Calculated properties

We ran HSE06@PBE on Sn2S3Se (space group P3m1) (at 1 GPa) and found that its computed band gap is 1.22 eV.
We ran PBE+D3(BJ) on Zr2SeTe3 (space group P3m1) and found that its crystal density is 6.342 g/cc, its mean distance to the closest neighbouring atom is 2.835 Å, its unit cell dimension a is 3.813 Å, its unit-cell edge length c is 13.39 Å and its Zr-site bond length averaged over the 6 nearest neighbours is 2.855 Å.
We ran GGA-PBEsol on InAlN2 (space group R-3m) (-0.5% biaxial strain in the (0001) plane) and found that its total (electronic + ionic) dielectric constant is 27.6.
We ran r2SCAN meta-GGA on PbZnSeTe (space group R3m, #160) (remark: without LO-TO splitting) and found that its highest optical phonon frequency at Γ is 185 1/cm.
When TiAlP2 (space group P-4m2) is calculated with SevenNet-l3i5 (machine-learned potential), the second-order elastic constant C44 is 31.91 GPa, the ν_VRH is 0.375, the polycrystalline longitudinal sound velocity is 6.893 km/s, the transverse elastic wave velocity in the polycrystal is 3.078 km/s and the elastic-constant Debye temperature TD is 371.0 K.
When a 2D slab of InGaSSe is calculated with GGA-PBE (remark: doubtful), the E_vac − E_CBM is 4.61 eV.
When MgCd3Zn3Se7 (space group R3m, #160) (biaxially strained by +4.5% in the (0001) plane) is calculated with GGA-PBEsol, the strain energy Es is 27.63 meV/atom, the ⟨σ∥⟩ (tension positive) is 3.829 GPa and the harmonic average of the effective mass of holes over crystal directions is 0.655 m_e.
We ran MACE-MPA-0 (machine-learned potential) on AuB3O6 (space group C2, #5) (remark: without LO-TO splitting) and found that its highest optical phonon frequency at Γ is 1356 1/cm.
When W2Si3 (space group Fmmm, #69) is calculated with GGA-PBE, the near-Fermi-level density of states (DOS, window half-width ≈ 0.2 eV) is 0.496 states/eV per atom.
When A15 Ta3Au is calculated with DFT-LDA, the near-Fermi-level density of states (DOS, window half-width ≈ 0.2 eV) is 1.349 states/eV per atom.
We ran r2SCAN meta-GGA on Na2MgZnAs2 (space group P-4m2, #115) and found that its ΔEf is -0.68 eV atom⁻¹.
We ran GGA-PBE on SnGeSi14 (space group P-4m2, #115) and found that its computed band gap is 0.33 eV.
When MnFe7 (space group P2/m) is calculated with PET-OMat-S (machine-learned potential), the arithmetic mean of the Voigt and Reuss shear moduli is 82.80 GPa and the Young's modulus (Voigt–Reuss–Hill average) is 210.1 GPa.
We ran GGA-PBE on YNbO4 (space group P-4m2) (at 4 GPa) and found that its unit cell dimension a is 3.572 Å, its unit-cell edge length c is 5.383 Å, its crystal density is 5.942 g/cc, its mean distance to the closest neighbouring atom is 2.094 Å, its shortest center-to-vertex distance in the O coordination polyhedron is 2.019 Å and its first-shell O bond distance (max.) is 2.579 Å. Experimentally, YNbO4 (C2/c) at ambient pressure has a density of 5.52 g/cm³.
We ran GGA-PBE on bismuth monotelluride (BiTe) (space group Fm-3m, #225) (remark: without LO-TO splitting) and found that its highest optical phonon frequency at Γ is 90 1/cm. Measurements on BiTe (P-3m1) find a highest zone-centre phonon of 128 cm⁻¹ (film, Raman at room temperature).
When Er7DyFeTl3 (space group P6_3mc, #186) is calculated with GGA-PBE, the cell volume per atom is 26.8 Å³ per atom.